Computed values

rubidium indium sulfide (RbInS2) (No. 15), after r2SCAN+rVV10 structural relaxation; DFT-HSE06; calculated band gap 3.29 eV
rubidium terbium selenide (RbTbSe2) (No. 166), after r2SCAN+rVV10 structural relaxation; an optimally tuned hybrid (remark: 4f levels left out); calculated band gap 3.42 eV
neodymium aluminum oxide (NdAlO3) (No. 167); r2SCANh (remark: 4f levels left out); calculated band gap 5.61 eV
barium yttrium gallium telluride (Ba2YGaTe5) (No. 36), after r2SCAN+rVV10 structural relaxation; DFT-HSE06; calculated band gap 1.06 eV; vs expt.: band gap 1.08 eV (powder, diffuse reflectance)
K2Hg(CN)4 (No. 227); r2SCANh; calculated band gap 7.23 eV
LuCd4O(BO3)3 (No. 8); DFT-r2SCAN; calculated band gap 2.64 eV
LaCuOSe (No. 129), r²SCAN-relaxed geometry; DD-RSH-CAM with spin-orbit coupling; calculated band gap 3.19 eV; vs expt.: band gap 2.8 eV (ZrCuSiAs type)
cubic Rb2TeI6, after r2SCAN+rVV10 structural relaxation; QSGW; calculated band gap 2.50 eV; vs expt.: Rb2TeI6 (P4/mnc): optical gap 1.43 eV (optical)